Crystal & Space group & System & Theory & Remark & Result & observed \\
\hline
Ag3Au3Sn2 & P-6m2, #187 & Sn-site Bi (site 2 of 2), substitution level 1/6 & r²SCAN & - & electronic density of states near the Fermi level (within about 0.4 eV) 0.264 states/eV per atom & - \\
disilicon carbide & C2221, #20 & (010) facet, thickness t = 11.0 Å & PBE & - & average nearest-neighbor distance 1.918 angstrom; slab thickness between the outermost nuclei 10.59 angstrom; shortest interatomic contact 1.888 angstrom & - \\
marcasite-type iron diselenide & - & neutral Se interstitial, supercell size: 24 atoms & PBE & doubtful & cell spin magnetic moment 1.997 μB & - \\
fcc elemental silver & - & - & LDA & - & incompressibility 139 GPa & bulk modulus 101.2 GPa (single crystal, from literature single-crystal elastic constants) \\
MnGaGe & P4/nmm, #129 & (100) facet, thickness t = 3.9 Å & PBE & - & average nearest-neighbor distance 2.520 angstrom; slab thickness between the outermost nuclei 2.685 angstrom; shortest interatomic contact 2.504 angstrom & - \\
ordered W0.5Mo0.5S0.5Se1.5 & Pmn21, #31 & - & r2SCAN+D3(BJ) & - & computed lowest direct band-gap energy E_dir 1.363 eV & - \\
CuGaSSe & P3m1, #156 & S-site As, 25% As substitution & BLYP & - & electronic density of states near the Fermi level (within about 0.4 eV) 0.194 states/eV per atom & - \\
chalcopyrite CuGaSe2 & I-42d & (110) surface, 4.0 Å film & PBE & - & specific surface energy 0.3 J/m2 & - \\
K4NaAgCl6 & Cmmm, #65 & - & PBE & - & calculated density 2.368 g/cm3; average nearest-neighbor distance 2.901 angstrom; unit-cell edge length a 6.218 angstrom; b 18.15 angstrom; cell parameter along the c axis 6.215 angstrom; average distance between Na and its 6 nearest neighbours 3.045 angstrom & - \\
lead monoxide & P4/nmm, #129 & two-dimensional crystal, layer count 4 & LDA & - & electron affinity (EA) 3.3 eV & - \\
InAlO3 & C2/m & (100) surface, 12.6 Å film & PBE & - & computed lowest direct band-gap energy E_dir 2.651 eV & - \\
disodium tetrasulfide & I-42d, #122 & neutral Na vacancy (4-fold site), supercell size: 24 atoms & PBEsol+D3(BJ) & - & computed max. energy gap near E_F 1.709 eV; computed HOMO-LUMO gap 0.000 eV & - \\
MnZn & Pm-3m, #221 & - & LDA & - & total magnetic moment per atom 1.3 μB per atom & - \\
vulcanite CuTe & Pmmn & - & r²SCAN & doubtful: it includes the strain energy of another functional's geometry & formation enthalpy -0.1 eV/atom & formation enthalpy -23.19 kJ/mol (powder, 298 K, high-speed emf) \\
NaLuO2 & I41/amd, #141 & Na-site Mg, substitution level 1/8 & PBE & - & unit-cell edge length a 4.530 angstrom; cell parameter along the c axis 10.14 angstrom; average nearest-neighbor distance at the 4-coordinate dopant site 2.108 angstrom; lattice volume change on a per-atom basis 0.758 % & - \\
Bi3SbTe6 & Pm & sheet, 1 layer & SevenNet-0+D3(BJ) (machine-learned potential) & - & formation enthalpy -0.1 eV/atom & - \\
TaW2N3 & P-6m2, #187 & - & PET-OMat-S (machine-learned potential) & without LO-TO splitting & highest Γ-point phonon frequency 485 cm-1 & - \\
Cr6CdGe & Pm-3, #200 & neutral Ge vacancy, pure-element reservoirs, 32-atom supercell & PET-OMat-S (machine-learned potential) & - & defect formation enthalpy ΔH_f 3.2 eV & - \\
CoRu15Ge8Si8 & P1, #1 & - & r²SCAN & doubtful: the moment doesn't fit the electron count, so bands are partly filled on this k-mesh & computed HOMO-LUMO gap 0.000 eV & - \\
Ta3Ge4Si2 & C2, #5 & - & PBEsol & - & volume 15 Å³ per atom & - \\
B2 MgAu & - & (110) facet, thickness t = 4.6 Å & PBE & - & computed band gap E_g 0.0 eV & - \\
FeB-type titanium monoboride & - & (010) facet, thickness t = 7.6 Å & PET-MAD-S 1.6 (machine-learned potential) & - & specific surface energy 3.3 J/m2 & - \\
chalcopyrite magnesium silicon nitride & - & (110) facet, thickness t = 4.9 Å & HSE06@PBE & - & computed lowest direct band-gap energy E_dir 3.417 eV & MgSiN2 (Pna21): smallest direct gap 6.35 eV (film, optical transmittance) \\
fluorite-type cobalt disilicide & - & neutral Co interstitial, supercell size: 24 atoms & PBE & - & electronic density of states near the Fermi level (within about 0.4 eV) 0.345 states/eV per atom & - \\